mBJ gives monoclinic ZrO2 (P21/c) (remark: doubtful) an average electron effective mass of 1.80 m₀.
PET-MAD-S 1.6 (machine-learned potential) gives V5Rh6Ni (Immm) (-3% uniaxial strain along [100]) a V/N of 13 A^3/atom.
r2SCAN+D3(BJ) gives C2H5N7O4 (P21/c, #14) (remark: doubtful: two programs disagree under rVV10) a c lattice constant of 8.643 angstrom.
LDA gives Rh5PtNi4 (P3m1, #156) a density of states within about 0.2 eV of the Fermi energy of 1.925 states/eV per atom, a spin polarisation near the Fermi level of -16.46 % and a maximum local spin moment of 0.698 μB.
LDA gives hexagonal CdTe (applied [0001]–[11-20] shear of +1.5%) a calculated energy gap of 0.4 eV. In experiments on CdTe (P63mc), the band gap is 1.47 eV (film, UV-Vis absorption).
r²SCAN gives BaHfSe3 (P63/mmc) a density of 6.427 g cm⁻³, an average distance from each atom to its closest neighbor of 2.846 angstrom, a lattice constant a of 7.201 angstrom, a c lattice constant of 6.360 angstrom and an avg. NN distance at the Hf site (6 neighbors) of 2.657 angstrom.
rev-vdW-DF2 gives SiSeS (P-4m2, #115) (at the lattice parameters of GeSeS) (remark: doubtful: a control may not isolate what it is meant to, or may not be quite as described) a polycrystalline shear modulus in the Voigt-Reuss-Hill approximation of 18.66 GPa, a polycrystalline Young's modulus (Hill) of 45.05 GPa, a single-crystal elastic constant C11 of 119.7 GPa, a single-crystal elastic constant C12 of -8.03 GPa, a single-crystal elastic constant C13 of 9.54 GPa and a single-crystal elastic constant C44 of 12.63 GPa.
HSE06+D3 gives C2H6Cl5TaTe (Cmc21, #36) (applied [010]–[001] shear of +5.4%) a calculated smallest direct gap of 2.801 eV, an energy relative to the unstrained structure of 0.805 meV per atom and a shearing stress of 0.263 GPa.
MACE-MPA-0 (machine-learned potential) gives Co2Pt2NiAl5 (Amm2, #38) (uniaxial strain ε = +2.4% along [010]) a V/N of 13 A^3/atom.
WC gives MgCu2SnTe4 (I-42m, #121) a formation energy from the elements of -0.2 eV atom⁻¹.
LDA predicts that C14H16Sb2S6 (P-1, #2) (at 4 GPa) has a calculated smallest direct gap of 0.564 eV.
MACE-MPA-0 (machine-learned potential) gives Ti2MoPt (P4/mmm, #123) (remark: without LO-TO splitting) an ω_max(Γ) of 273 cm^-1.
r2SCAN+SOC gives CsHI2 (I4/mcm, #140) (uniaxial strain ε = -1.5% along [100]) a hole effective mass (harmonic mean over directions) of 0.802 m₀, an energy relative to the unstrained structure of 0.316 meV per atom and a stress along the uniaxial loading direction (positive for tension) of -0.158 GPa.
r²SCAN predicts that Re2GaC (P63/mmc, #194) has a V/N of 12 A^3/atom.
HSE predicts that TiSn2S3Se3 (R3, #146) (remark: doubtful: it includes the strain energy of another functional's geometry) has a formation energy from the elements of -0.6 eV atom⁻¹.
HSE12+SOC gives LiVPtCd (F-43m, #216) an average electron effective mass of 5.64 m₀.